| formula | symmetry | system | functional | remark | volume [Å³ per atom] | measured |
|---|---|---|---|---|---|---|
| BaNiRuGe$_{2}$ | F222 | - | r2SCAN+rVV10 | - | 20.4 | - |
| MgSnF$_{6}$ | Fm$\bar{3}$m | pressure: 8 GPa | r2SCAN | - | 14.1 | - |
| NbWAsP | Imm2 | - | TM | - | 15.7 | - |
| ZrRh$_{2}$Cu | P4/mmm | - | HSE06 | - | 14.7 | - |
| Ti$_{2}$Mo$_{2}$CN | Imm2 | - | LDA | - | 12.0 | - |
| B2 NiAl | Pm$\bar{3}$m | - | LDA | - | 11.4 | volume = 11.96 Å³/atom (diffraction) |
| Sr2CAs2ClBr | Cm | -1.5% uniaxial strain along [010] | WC | - | 28.4 | - |
| NaFeS$_{3}$ | R$\bar{3}$ | biaxial ε$_{∥}$ = -1%, (0001) plane | PET-MAD-S 1.6 (machine-learned potential) | doubtful: it relaxed to a cell whose proportions differ from the given one's by over 8% | 18.7 | - |
| ZrHfSe$_{2}$Te$_{2}$ | P2/m | - | rev-vdW-DF2 | - | 28.3 | - |
| Sr$_{2}$CdI$_{6}$ | P$\bar{3}$1m | pressure: 1.5 GPa | HSE06+D3 | - | 39.7 | - |
| K$_{2}$Ba$_{2}$BiSb | P$\bar{4}$m2 | - | PET-MAD-S 1.6 (machine-learned potential) | - | 47.6 | - |
| Sr$_{2}$Na$_{2}$NiO$_{2}$Se$_{2}$ | I4/mmm | - | r2SCAN | doubtful | 19.0 | - |
| LaAgGa2Al | I-4m2 | - | HSE06 | - | 20.6 | - |
| Cd2Mg2SeTe3 | R3m | - | PBEsol | - | 32.0 | - |
| Pb$_{4}$S$_{2}$SeTe | P4mm | - | PET-OMAD-S (machine-learned potential) | - | 28.6 | - |
| Mg4Cu4As3P | I4mm | - | HSE06 | - | 16.2 | - |